Computed values

Within PBEsol, Cd2 Ni3 Pt3 (space group Pmmm) is found to have a DOS within ~0.2 eV of E$_F$ of 0.947 states/eV per atom, a spin polarization near the Fermi level of -31.85 %, a G$_H$ of 64.68 GPa, a Young's modulus (Voigt–Reuss–Hill average) of 174.7 GPa, a maximum spin magnetic moment on a single atom of 0.524 μ_B and a polycrystalline Poisson's ratio ν (Hill average) of 0.351. Within PET-MAD-S 1.6 (machine-learned potential), Ba2 La1 Nb1 O6 (space group C2/m) (-3% uniaxial strain along [010]) is found to have a mean atomic volume of 15.9 A^3/atom. Measurements on unstrained Ba2 La1 Nb1 O6 (C2/m) find a volume of 16.10 Å³/atom (diffraction). Co1 Se2 (space group C2/m) (at 3 GPa) was studied in PBEsol, where its calculated E$_g$ equals 0.00 eV. In the lab, Co1 Se2 (pyrite, Pa-3) at ambient pressure shows a band gap of 0 eV (a metal, no gap). Se10 Sn4 V1 (space group P-3m1) was studied in rVV10, where its E$_{form}$ equals -0.33 eV/atom. Within AM05, half-Heusler HfPtPb is found to have a calculated E$_g$ of 0.77 eV. Within PET-OMAD-S (machine-learned potential), Al1 Mg4 Se5 (space group I4/mmm) is found to have a mean atomic volume of 20.1 A^3/atom. Within SevenNet-l3i5 (machine-learned potential), Ag1 Mn1 Na1 Te2 (space group F222) is found to have a mean atomic volume of 28.4 A^3/atom. Sb2 Se2 Sn1 Te2 (space group I-4m2) was studied in MN15-L (remark: doubtful), where its DOS within ~0.2 eV of E$_F$ equals 0.244 states/eV per atom.